Computed values

formula  space group  case  theory  remark  result  observed
gallium aluminum nitride GaAl2N3  C2/m  -  DD-r²SCANH  -  calculated width of the largest electronic gap close to EF 4.955 eV; calculated HOMO-LUMO gap 4.955 eV  GaAl2N3 (alloy, P63mc): band gap 4.87 eV (film, optical transmittance and reflectance)
TiTaW2  P-3m1  neutral Ti-on-W antisite (next to 4 Ta, 3 Ti and 1 W), 36-atom cell  r2SCAN meta-GGA  -  average DOS within approximately ±0.4 eV of the Fermi level 1.012 states/eV per atom  -
Ta4AlC3  P63/mmc  Ru substituting for Ta (6-fold site), 12.5% Ru  HISS  -  average DOS within approximately ±0.4 eV of the Fermi level 0.251 states/eV per atom  -
Cs2TeO2F4  C2/m  (010) slab, t_film = 12.5 Å  HSE12s  -  valence band maximum below the vacuum level 7.62 eV  -
Sr2IrPtGa4 intermetallic  Pm  -  PET-OMat-S (machine-learned potential)  -  cell volume per atom 22.0 A^3/atom  -
Mo2RuCu intermetallic  P4mm  (110) slab, t_film = 4.5 Å  HISS  -  calculated E_gap 0.00 eV  -
hafnium gallium nitride Hf2GaN  R-3m  -  r²SCAN+SOC  -  average DOS within approximately ±0.2 eV of the Fermi level 0.347 states/eV per atom; average electron speed at the Fermi level 5.246 10⁵ m/s  -
Ni2AuZn intermetallic  P4/mmm  neutral Zn(Au), 32-atom supercell, referenced to the pure elements  OFR2  doubtful: it includes the strain energy of another functional's geometry  formation energy -0.43 eV  -
Fe4ZnGa  C2/m  (110) surface, 3.5 Å film  PBEsol+DMFT  -  largest persistent d-electron local moment in the paramagnet 2.400 μB; largest instantaneous d-electron local moment 2.653 μB  -
hafnium zirconium vanadium sulfide HfZrVS6  R3  2D sheet, 2 layers thick  rVV10  -  average DOS within approximately ±0.2 eV of the Fermi level 0.548 states/eV per atom; spin polarization near EF 99.87 %; largest on-site spin moment 1.037 μB  -
TaSiC2  Cm  Ge(Si) (site 1 of 2), 1-in-12 replacement  r²SCAN+SOC  -  substitution energy 1.45 eV  -
lead mercury selenide Pb5HgSe6  C2/m  -  r2SCAN meta-GGA  -  formation energy -0.57 eV per atom  -
hafnium platinum antimonide Hf2Pt9Sb  P4/mmm  neutral V(Pt) (site 2 of 4), 24-atom supercell, referenced to the pure elements  r2SCAN meta-GGA  -  formation energy 2.02 eV  -
chromium platinum nitride Cr3PtN  R-3m  O(N), 1-in-7 replacement  PBEsol+DMFT  -  largest persistent d-electron local moment in the paramagnet 3.009 μB; largest instantaneous d-electron local moment 3.357 μB  -
titanium chromium telluride TiCr3Te8  R-3m  -  TM  doubtful: differences from other cells or methods may come from unequal k-meshes, smearings or other settings  spin polarization near EF 37.30 %  -
CoNiCu6Al4 intermetallic  C2/m  -  EV93  -  magnetization M 0.18 Bohr magnetons per atom  -
clinopyroxene LiFeSi2O6  C2/c  (110) slab, t_film = 12.6 Å  r²SCAN+rVV10  not the ground state  magnetization M 0.50 Bohr magnetons per atom  -
RbInPo  Cmcm  (001) slab, t_film = 8.3 Å  r2SCAN meta-GGA  -  surface energy σ 0.29 J m-2  -
KCrSeTe  R3m  (11-20) slab, t_film = 7.9 Å  HISS  -  largest on-site spin moment 3.471 μB  -
CdSnBi2 intermetallic  I-42d  -  r2SCAN meta-GGA  -  average DOS within approximately ±0.4 eV of the Fermi level 0.116 states/eV per atom  -
Cu2NiAsS4  I-42m  Ag(Cu), 1-in-8 replacement  r2SCAN meta-GGA  -  cell length a 5.267 Å; unit-cell edge length c 10.46 Å; average bond length at the dopant site (4 nearest neighbors) 2.471 Å; volumetric strain based on volume per atom 1.978 %  -
TaPt2  -  (001) film, about 10 Å thick, with Ag for the outermost Pt  WC  -  average DOS within approximately ±0.2 eV of the Fermi level 0.753 states/eV per atom  -
BaIrGeO6  P312  -  MACE-MPA-0 (machine-learned potential)  not the ground state  bulk modulus K 86 GPa  -
Y4Ir2Pd intermetallic  R-3m  (10-11) slab, t_film = 8.2 Å  HSE06 hybrid DFT  doubtful: it includes the strain energy of another functional's geometry  surface energy σ 1.37 J m-2  -
calcium bismuth oxide CaBi2O4  C2/m  -  GW (G0W0@r²SCAN)  -  calculated minimum direct energy gap 3.212 eV  -
Y4FeZn3  P4/mmm  neutral Zn-on-Y antisite (8-fold site), 32-atom cell  HISS  doubtful: the cells may be in different spin or electronic states, so their differences needn't come from the stated change  average DOS within approximately ±0.4 eV of the Fermi level 0.497 states/eV per atom; spin polarization near EF -0.60 %; net spin magnetisation per cell 6.818 μB; largest on-site spin moment 2.796 μB  -
Na2ScCrSe4  P2/m  S substituting for Se (next to 1 Cr, 3 Na and 2 Sc), 1 in 16  DD-r²SCANH  -  calculated width of the largest electronic gap close to EF 1.469 eV; calculated HOMO-LUMO gap 1.469 eV; net spin magnetisation per cell 12 μB; largest on-site spin moment 3.149 μB  -
calcium rhodium oxide CaRh3O4  Pm-3n  B(O), 1-in-16 replacement  HSE06 hybrid DFT  -  average DOS within approximately ±0.4 eV of the Fermi level 0.413 states/eV per atom  -
beta-Ni2P2O7  -  (110) slab, t_film = 5.0 Å  DFT (PBEsol)  not the ground state  calculated E_gap 0.38 eV  -
Ta3Ir5 intermetallic  Cmmm  Ag(Ir) (site 1 of 3), 1-in-20 replacement  PET-OMat-S (machine-learned potential)  -  substitution energy 1.88 eV  -
Ni2B2ClF9  P1  pair in the close arrangement  DFT (PBEsol)  not the ground state  net spin magnetisation per cell 8 μB; largest on-site spin moment 1.697 μB; defect–defect interaction energy (negative if attractive) 0.776 eV  -
MgNbIrNi intermetallic  F-43m  Ag(Ir), 1-in-8 replacement  HSE06 hybrid DFT  -  average DOS within approximately ±0.4 eV of the Fermi level 0.581 states/eV per atom  -